Computed values

Within MACE-MPA-0 (machine-learned potential), the (010) surface of Cd3SSe2 (space group Cc) (6.4 Å film) is found to have a γ_surf of 0.32 J/m^2.
Substitutional Sn on the P site in enargite-type copper selenophosphate (1 in 4) was studied in DFT-PBEsol, where its theoretical highest occupied to lowest unoccupied eigenvalue gap equals 0.000 eV.
Within DFT (r2SCAN), LaZr7Si4 (lanthanum zirconium silicide) (space group C2) (middle pair) is found to have a D(E) averaged from about 0.4 eV below to about 0.4 eV above EF of 0.632 states/eV per atom and a pair interaction energy E_int (negative values indicate attraction) of -0.184 eV.
The (100) face of YBiSe (yttrium bismuth selenide) (space group P4/nmm) (10.6 Å film) was studied in DFT (r2SCAN), where its workfunction equals 4.65 eV.
Within DFT-PBEsol, substitutional Zn on the Al site (site 1 of 3) in GaAlPSb (space group Pm) (1 in 12) is found to have a substitution energy of 0.49 eV.
Within PBEsol+DMFT, Fe8Pt intermetallic (space group I4/mmm) is found to have a largest persistent d-electron local moment in the paramagnet of 1.972 μ_B and a largest instantaneous d-shell moment m_inst of 2.439 μ_B.
Nb4Ru8Li3In intermetallic (space group Pm-3m) was studied in DFT (r2SCAN), where its volume equals 14.6 A^3/atom.
Substitutional Sb on the Ge site in CaGe2P2 (space group R-3m) (1 in 14) was studied in HSEsol, where its D(E) averaged from about 0.4 eV below to about 0.4 eV above EF equals 0.154 states/eV per atom.
The (100) face of Mg2HgZn2Te5 (magnesium mercury zinc telluride) (space group Imm2) (8.9 Å film) was studied in DFT-PBEsol, where its EA equals 3.66 eV.
Ga substituting for Fe (site 4 of 4) in Fe13Ge3 (space group Pm-3m) (1 in 26) was studied in PBEsol+DMFT, where its largest persistent d-electron local moment in the paramagnet equals 2.273 μ_B and its largest instantaneous d-shell moment m_inst equals 2.556 μ_B.
A neutral vacancy on the Al sublattice (12-fold site) in Ti2Co3Al3 intermetallic (space group P4mm) (32-atom cell, from the pure elements) was studied in DFT-PBEsol, where its formation enthalpy equals 2.17 eV.
calcium peroxide (CaO2) (space group Immm) was studied in HSEsol, where its theoretical direct gap Eg,dir equals 4.619 eV.
A neutral Al-on-Rh antisite in LaRhPd2Al4 intermetallic (space group R-3m) (32-atom cell) was studied in WC, where its D(E) averaged from about 0.4 eV below to about 0.4 eV above EF equals 0.472 states/eV per atom.
The neutral He interstitial in lutetium pyrosilicate (Lu2Si2O7) (space group P2_1/c) (44-atom cell, from the pure elements) was studied in mBEEF (remark: doubtful: it includes the strain energy of another functional's geometry), where its formation enthalpy equals 0.83 eV.
A neutral vacancy on the Au sublattice in Nb6RhAu intermetallic (space group Pm-3) (32-atom cell) was studied in DFT-PBEsol, where its D(E) averaged from about 0.4 eV below to about 0.4 eV above EF equals 1.021 states/eV per atom.
Within SevenNet-l3i5 (machine-learned potential), a neutral vacancy on the Ni sublattice (11-fold site) in HfNi6Si4 (hafnium nickel silicide) (space group P-6m2) (33-atom cell, from the pure elements) is found to have a formation enthalpy of 1.23 eV.
Substitutional N on the C site (next to 3 Ge and 1 Si) in Ge3SiC (space group Cm) (1 in 6) was studied in DFT (LDA), where its D(E) averaged from about 0.4 eV below to about 0.4 eV above EF equals 0.108 states/eV per atom.
Within AM05, the (11-20) face of ScInS2 (scandium indium sulfide) (space group P6_3/mmc) (9.2 Å film) is found to have an ionisation energy of 3.99 eV.
The (001) face of SrMg2Ag intermetallic (space group Cmcm) (12.6 Å film) was studied in DFT (r2SCAN), where its D(E) averaged from about 0.2 eV below to about 0.2 eV above EF equals 0.541 states/eV per atom.
A neutral vacancy on the Ge sublattice in PdAl6Ge2 (palladium aluminum germanide) (space group P31m) (27-atom cell) was studied in DFT (r2SCAN), where its D(E) averaged from about 0.4 eV below to about 0.4 eV above EF equals 0.266 states/eV per atom.
Within DFT-PBEsol, a neutral vacancy on the Pt sublattice (5-fold site) in La2Pt3NiAl4 intermetallic (space group P-4m2) (30-atom cell) is found to have a D(E) averaged from about 0.4 eV below to about 0.4 eV above EF of 0.741 states/eV per atom.
Within r2SCAN+D4, Ag2CdP2S6 (space group C2/c) is found to have a theoretical direct gap Eg,dir of 2.325 eV. When it is measured, the band gap is 2.49 eV (298 K, diffuse reflectance).
Cs2AuAs (space group Cmcm) was studied in PET-OMat-S+D3(BJ) (machine-learned potential), where its K0 equals 15 GPa.
Ag substituting for Zn in ZnInGa3 (space group P1) (1 in 5) was studied in DFT-PBEsol, where its D(E) averaged from about 0.4 eV below to about 0.4 eV above EF equals 0.344 states/eV per atom.